First-principles data

Compound  Symmetry  Case  Theory  Remark  Result  experiment
β-vanadium(V) oxide  -  +2.4% biaxial strain in the (001) plane, other dimensions held  DD-r2SCANH  -  calculated lowest direct band-gap energy E$_{dir}$ 3.514 eV  unstrained V2O5 (Pmmn): smallest direct gap 2.3 eV (powder, diffuse reflectance)
SrLa$_2$S$_2$F$_4$  I4/mmm  -0.5% biaxial strain in the (001) plane  AM05  -  average volume per atom 17.6 Å³/atom  -
intermetallic MnCoNiIn  F$\bar{4}$3m  -  GGA-PBEsol  -  second-order elastic constant C$_{12}$ 142.5 GPa; second-order elastic constant C$_{44}$ 107.7 GPa; highest spin magnetic moment among all atomic sites 3.335 μB; Poisson's ratio (Hill) 0.316; aggregate compressional wave velocity V$_P$ 5.351 km s⁻¹; aggregate shear-wave velocity V$_S$ 2.777 km s⁻¹  -
ordered Cd$_{0.8}$Zn$_{0.2}$O  I4  -  LDA  -  DOS within ~0.2 eV of E$_F$ 0.204 states/eV per atom  -
intermetallic V$_4$CrFe$_3$  C2  -  r²SCAN  -  ρ$_{calc}$ 7.540 g/cc; average nearest-neighbor distance 2.419 Å; cell length a 4.898 Å; lattice parameter b 8.211 Å; lattice parameter c 4.897 Å; conventional-cell β 108.8 deg  -
Mo$_2$CSi  Pmn2$_1$  -  GGA-PBEsol  -  DOS within ~0.2 eV of E$_F$ 0.587 states/eV per atom; isotropic shear modulus μ (Hill approximation) 120.1 GPa; Young's modulus (Voigt–Reuss–Hill average) 308.0 GPa; Poisson's ratio (Hill) 0.282; aggregate compressional wave velocity V$_P$ 7.202 km s⁻¹; aggregate shear-wave velocity V$_S$ 3.969 km s⁻¹  -
B3P2N  Cmcm  -  rVV10  doubtful: the cell and its end members may not have kept one structure  alloy formation enthalpy from the P63/mmc parent compounds BN and BP 139.9 meV per atom  -
trigonal selenium  P3$_1$21  -2.25% biaxial strain in the (10-10) plane, other dimensions held  rVV10  -  strain energy 7.546 meV per atom; ⟨σ$_∥$⟩ (tension positive) -2.122 GPa  -
intermetallic Ti$_2$NbPd  Fm$\bar{3}$m  -  GGA-PBEsol  -  θ$_D$^el 371.4 K  -
Na2CaSnSTe3  Cm  -  r²SCAN  -  incompressibility 22 GPa  -
intermetallic MgYAlSn$_2$  P3m1  -  HSE03  -  calculated energy gap 0.00 eV  -
LiAgAl$_2$Se$_4$ (lithium silver aluminum selenide)  I$\bar{4}$2m  +3.6% shear strain between [110] and [001]  GGA-PBEsol  -  strain energy 1.826 meV per atom; tangential stress 0.699 GPa  -
Sc$_6$InN$_7$ (scandium indium nitride)  Immm  -  r²SCAN  -  hole conductivity effective mass (directional harmonic mean) 0.416 mₑ  -
Sn$_5$Si$_2$C  P3m1  -  GGA-PBEsol  -  lowest q = 0 optical phonon frequency ν$_{opt}$ (minus sign if imaginary) 30.42 cm^-1  -
ZrHf2S2Se4  C2  -  rVV10  -  calculated energy gap 0.49 eV  -
LiTaO$_2$ (lithium tantalum oxide)  P6$_3$/mmc  -  GGA-PBEsol  -  ρ$_{calc}$ 9.681 g/cc; average nearest-neighbor distance 2.110 Å; cell length a 2.887 Å; lattice parameter c 10.45 Å; avg. distance from Ta to its 6 NNs 2.133 Å  -
BeHgGeTe4  I-4  -  HISS  -  incompressibility 38 GPa  -
ZnTeO4  P2/c  -  HSE06  doubtful: two programs disagree under PBEsol  calculated energy gap 2.92 eV  -
intermetallic Nb$_2$Ni  I4/mcm  +1.6% biaxial strain in the (100) plane  r²SCAN  without LO-TO splitting  maximum zone-center phonon frequency (no LO-TO splitting) 294 cm^-1  -
ditungsten nitride  Pmmn  -  LAK  doubtful: it includes the strain energy of another functional's geometry  formation energy per atom -0.14 eV atom⁻¹  W2N (Fm-3m): formation enthalpy -0.245 eV/atom (298 K)
CdHg2Zn2Te5  I-4m2  -  GGA-PBEsol  -  lowest q = 0 optical phonon frequency ν$_{opt}$ (minus sign if imaginary) 21.83 cm^-1  -
Rh2PdAuNi4Ge4  I4mm  -  MACE-MPA-0 (machine-learned potential)  -  aggregate shear-wave velocity V$_S$ 1.804 km s⁻¹; θ$_D$^el 253.4 K  -
Al$_3$Ga$_2$NPAs$_3$  Cm  -  mBEEF  -  average volume per atom 19.6 Å³/atom  -
ScTaO4  I-4m2  -  GGA-PBEsol  -  formation energy per atom -3.24 eV atom⁻¹  -